Ni19FeO20 [C2/c]
functional: r2SCAN+U
mean atomic volume: 9.2 A^3/atom

Zr$_3$GeC$_2$ [P6$_3$/mmc]
functional: r²SCAN
mean atomic volume: 15.4 A^3/atom

Ba$_{16}$Cu$_7$ThHfTe$_7$O$_{48}$ [P4/mmm]
functional: r2SCAN+U
mean atomic volume: 14.0 A^3/atom

YbMg$_2$N$_2$ [P$\bar{3}$m1]
functional: r²SCAN
mean atomic volume: 13.0 A^3/atom

SrCaBi$_6$ [Fm$\bar{3}$m]
functional: r2SCAN+rVV10
mean atomic volume: 30.9 A^3/atom

germanium telluride [P6$_3$mc]
functional: r2SCAN+rVV10
mean atomic volume: 37.3 A^3/atom
experiment: GeTe (Fm-3m): volume 26.81 Å³/atom (diffraction)

Ca$_3$ZnGe$_3$ [C2/m]
functional: r²SCAN
mean atomic volume: 22.8 A^3/atom

niobium nitride [I4$_1$md]
functional: r²SCAN
mean atomic volume: 10.9 A^3/atom
experiment: NbN (Fm-3m): volume 10.47 Å³/atom (diffraction)

HgSiSe3 [Pnma]
functional: r²SCAN
mean atomic volume: 28.3 A^3/atom

β-domeykite (tricopper arsenide) [P6$_3$cm]
functional: r²SCAN
mean atomic volume: 13.3 A^3/atom
experiment: Cu3As (P-3c1): volume 13.48 Å³/atom (diffraction)

Ge$_{15}$Si$_2$ [F$\bar{4}$3m]
functional: HSE06
mean atomic volume: 25.8 A^3/atom

BiCuRuS$_4$ [P2$_1$]
functional: HSE06+D3
mean atomic volume: 17.9 A^3/atom